- MgCd3S2Se2 in R3m, at 4.5 GPa: vdW-DF3-opt1 calculated energy gap 0.83 eV
- α-tin, -3% uniaxial strain along [110]: HSE06 (remark: doubtful) calculated energy gap 0.29 eV; vs experiment: unstrained Sn (α (gray tin), Fd-3m): band gap = 0.0 eV (zero-gap)
- ZnO in F-43m: HISS calculated energy gap 3.35 eV; vs experiment: band gap = 3.27 eV (zinc blende)
- Ga3P2Sb in Cm: HSE06 calculated energy gap 0.65 eV; vs experiment: Ga3P2Sb (alloy, F-43m): band gap = 1.7 eV (film, spectroscopic ellipsometry)
- Ga2AlBAs4 in P3m1, on the lattice of Ga2AlBP4: PBEsol (remark: doubtful: the gap is so narrow that the bands may be crossed or inverted) calculated energy gap 0.14 eV
- SrGdO4 in Cm: HSE06 (remark: doubtful: the cells may be in different spin or electronic states, so their differences needn't come from the stated change) calculated energy gap 2.02 eV
- GaAl2BN4 in I-4, at 6 GPa: LDA calculated energy gap 3.05 eV
- Ta2Ti2CN in Imm2: PBEsol calculated energy gap 0.00 eV
- Ag4Cu4BiSb3 in P-43m: HISS calculated energy gap 0.00 eV
- RbAuSeS2 in C2/c: HSE06 calculated energy gap 2.47 eV
- AlB2-type tungsten diboride: r2SCAN calculated energy gap 0.00 eV; vs experiment: WB2 (P63/mmc): band gap = 0 eV (metallic, no gap)
- AgAl4Si in R-3m: rMS-RPBEl calculated energy gap 0.00 eV
- HfNb2O4 in I41/amd: HSE06 calculated energy gap 0.00 eV
- PtS in P42/mmc, -0.8% biaxial strain in the (110) plane: SCAN+rVV10 calculated energy gap 0.86 eV; vs experiment: unstrained PtS (tetragonal, B17, P42/mmc): optical gap = 0.8 eV (polycrystal)
- In2Ga2AsP2Sb in P2, +2% biaxial strain in the (100) plane: MS-PBEl calculated energy gap 0.00 eV
- RbYSSe in R3m: evGW0@PBEsol calculated energy gap 3.55 eV
- SbAl3BAs5 in R3m: r2SCAN calculated energy gap 0.00 eV
- gamma-nitrogen (N), at 1 GPa: PBEsol+D3(BJ) calculated energy gap 6.02 eV; vs experiment: N2 (Pa-3): optical gap = 8.5 eV (film, 6 K, VUV absorption)
- In2Al2N3P in Cm, +0.5% uniaxial strain along [001]: HSE03 calculated energy gap 0.37 eV
- MgHg4STe4 in I-4m2, +0.75% biaxial strain in the (001) plane: B3PW91 calculated energy gap 0.63 eV
- ZrGa2Ge in I4/mmm: HSE06 calculated energy gap 0.00 eV
- NaLiCdTiO4 in I-4, +1.5% biaxial strain in the (001) plane: HSE06 calculated energy gap 4.43 eV
- La2GeMoO8 in I-4, +2.4% biaxial strain in the (001) plane: revM06 calculated energy gap 6.03 eV
- Sc2SbTe in P-6m2: HSE06 calculated energy gap 0.00 eV